Computed values

| formula | space group | system | lab value | functional | remark | result |
|---|---|---|---|---|---|---|
| Hg$_4$SSe$_2$Te | P$\bar{4}$m2, no. 115 | - | - | r²SCAN | - | volume 30.2 Å³ per atom |
| Ir2Ni | P-3m1 | +1.5% biaxial strain in the (11-20) plane, other dimensions held | - | N12 | - | density of states within about 0.2 eV of the Fermi level 1.368 states/eV per atom; mean Fermi velocity 3.752 10⁵ m/s; energy relative to the unstrained cell 12.42 meV/atom; mean in-plane stress, positive in tension 10.02 GPa |
| Sn$_3$Hg$_3$Se$_4$Te$_2$ | C2/m, no. 12 | - | - | rMS-RPBEl | doubtful: it includes the strain energy of another functional's geometry | formation energy -0.14 eV per atom |
| ZnCaTeSO$_8$ | P3m1, no. 156 | - | - | r²SCAN | - | electron effective mass 0.50 electron masses |
| HfPo | P63/mmc | - | volume 23.95 Å³/atom (diffraction) | rev-vdW-DF2 | - | volume 26.2 Å³ per atom |
| MgC2 | P42/mnm | +1.6% biaxial strain in the (001) plane | - | PET-OMAD-S (machine-learned potential) | - | energy relative to the unstrained cell 4.532 meV/atom; mean in-plane stress, positive in tension 3.449 GPa |
| HfCu$_2$CaS$_4$ | I222, no. 23 | at 3 GPa | - | r²SCAN | - | theoretical band gap 0.37 eV |
| Sn$_6$Ag$_2$AuPd | P2, no. 3 | - | - | GGA-PBEsol | - | volume 22.7 Å³ per atom |
| ordered Ge$_{1.5}$Si$_{1.5}$N$_4$ | R3, no. 146 | -0.75% biaxial strain in the (0001) plane | - | DD-r2SCANH | - | theoretical smallest direct gap 5.452 eV |
| Mn$_2$WV$_2$ | R$\bar{3}$m, no. 166 | - | - | r²SCAN | - | lattice constant a 4.149 Å; lattice constant c 12.65 Å; density 10.45 g/cm³; mean distance to the nearest neighbour 2.522 Å |
| CaZnOTe | P63mc | - | - | r²SCAN | - | theoretical band gap 2.17 eV |
| C$_6$H$_6$N$_2$O$_4$Se | Cc, no. 9 | - | - | rVV10 | - | volume 10.6 Å³ per atom |